DFT results

rhombohedral Li3NbS3Se (space group R3m, no. 160) | DFT-r2SCAN | calculated min. direct gap: 3.231 eV
tetragonal Mo2VSi2 (space group P4/mbm, no. 127), biaxially strained by +1.2% in the (001) plane | DFT-r2SCAN | strain component in the direction normal to (001): -1.156 %
rhombohedral In4AlAsSb4 (space group R3m, no. 160), biaxially strained by -1.5% in the (0001) plane, cell otherwise fixed | DFT-r2SCAN | average nearest-neighbour interatomic distance: 2.694 angstrom | minimum first-shell distance around As: 2.449 angstrom | longest As bond length in the first coordination shell: 2.696 angstrom
monoclinic MnAuSe4 (space group P2/m, no. 10), parallel (FM) spin order | HSE12s | largest local magnetic moment (spin contribution): 4.074 μB
orthorhombic Sr2Pd3O5 (space group Cmmm, no. 65), at 15 gigapascals | PET-MAD-S 1.6 (machine-learned potential) | volume: 12.4 A^3/atom
tetragonal FeRh4ZnSn2 (space group P4/mmm, no. 123) | DFT-r2SCAN (remark: not the ground state) | ΔH_f: -0.43 eV atom⁻¹
monoclinic Ca3Ga4Si2 (space group C2/m, no. 12), uniaxial strain ε = +1% along [100] | DFT-PBEsol | density of states within about 0.2 eV of the Fermi energy: 0.302 states/eV per atom | E_strained − E_unstrained: 0.441 meV per atom | uniaxial stress (tension positive): 0.811 GPa
cubic PdFe15 (space group Pm-3m, no. 221) | DFT-r2SCAN | volume: 12.0 A^3/atom
monoclinic Ba2LuInAu2Te6 (space group C2/m, no. 12) | DFT-PBEsol (remark: without LO-TO splitting) | ω_max(Γ): 156 1/cm
monoclinic C10H8N2 (space group P21/c, no. 14) | DD-r2SCANH | calculated min. direct gap: 5.642 eV
orthorhombic Co3Fe (space group Pmmn, no. 59) | SevenNet-l3i5 (machine-learned potential) | bulk modulus B_0: 174 GPa
rhombohedral LaY4 (space group R-3m, no. 166) | r2SCAN+D3(BJ)-ATM | ΔH_f: 0.04 eV atom⁻¹
orthorhombic NiCu3 (space group Pmm2, no. 25) | DFT-PBEsol | density of states within about 0.2 eV of the Fermi energy: 0.569 states/eV per atom | average Fermi velocity: 4.474 10⁵ m/s
calcium ferrite-type CaAl2O4 (space group Pnma) | rigid-ion Morse (force field) | volume: 9.4 A^3/atom; vs experiment: CaAl2O4 (P21/c): volume = 12.73 Å³/atom (diffraction)
monoclinic C6Br6 (space group P21/c, no. 14), same cell size and shape as C6I6 | r2SCAN+D4+SOC | electron effective mass m*: 0.75 m_e
TiAl3-type TaPd3, at 5 gigapascals | DFT-r2SCAN | relative volume change: -2.034 %